First-principles data

Calculations on SiC3 (P-4m2) with PBEsol yield a D_calc of 3.349 g/cc, a mean nearest-neighbour (NN) spacing of 1.685 Å, a mean C–neighbor distance (4 nearest neighbors) of 1.702 Å and a mean Si–neighbor distance (4 nearest neighbors) of 1.831 Å.
Calculations on ordered In0.4Ga0.2Al0.4Sb (Cm) with PBE yield a cell parameter a of 7.825 Å, a b lattice parameter of 4.518 Å and a length of lattice vector c of 18.64 Å.
With Stillinger-Weber (force field), we obtain for the (110) surface of zinc-blende CdTe (F-43m) (14.0 Å film) an E_surf of 0.55 J m⁻².
With rev-vdW-DF2, we obtain for Li2AgCd (F-43m) (remark: doubtful: it includes the strain energy of another functional's geometry) a ΔEf of -0.21 eV/atom.
With LDA, we obtain for LaTiSi2 (Pmn21) (remark: doubtful: it includes the strain energy of another functional's geometry) a ΔEf of -0.65 eV/atom.
With PBE, we obtain for AgCrSe2 (R3m) a maximum local spin moment of 2.982 μB. Measurements on it find an ordered moment of 2.58 μB (layered R3m, ordered Ag, for Cr, 1.5 K, neutron powder diffraction).
With rev-vdW-DF2, we obtain for a 2D slab of TlF-I (P4/nmm) (2 layers) a CBM depth below vacuum of 2.59 eV.
Calculations on a sheet of WSSe (R3m) (2 layers) with PBE+D3(BJ) (remark: doubtful) yield an electron effective mass of 0.68 m0.
Calculations on the CoTi (110) surface (Pm-3m) (12.5 Å film) with RPBE (remark: doubtful) yield a workfunction of 3.60 eV.
With LDA, we obtain for SnCSi4 (Cm) an average DOS within approximately ±0.4 eV of the Fermi level of 0.161 states/eV per atom.
Calculations on a neutral P interstitial in AlBNP (R3m) (28-atom cell) with optB88-vdW (remark: doubtful: the moment doesn't fit the electron count, so bands are partly filled on this k-mesh) yield a M_tot per cell of 0.774 μB and a maximum local spin moment of 0.234 μB.
With PBEsol, we obtain for the HfZrCN (11-20) surface (R3m) (9.7 Å film) a mean nearest-neighbour (NN) spacing of 2.194 Å, a film thickness (nucleus to nucleus) of 8.075 Å and a shortest interatomic contact of 2.122 Å.
With LDA, we obtain for the (11-20) surface of TiMoN2 (P-6m2) (8.6 Å film) a workfunction of 4.32 eV.
Calculations on neutral interstitial aluminum in LaYAl6 (P-6m2) (48-atom cell) with RPBE yield an average DOS within approximately ±0.4 eV of the Fermi level of 0.309 states/eV per atom.
Calculations on the SrZrO3 (001) surface (Pnma) (5.8 Å film) with rigid-ion Morse (force field) (remark: doubtful) yield an E_surf of 1.75 J m⁻².
Calculations on a 2D slab of ordered InBr0.25Cl0.75 with rSCAN yield a computed bandgap energy of 2.77 eV.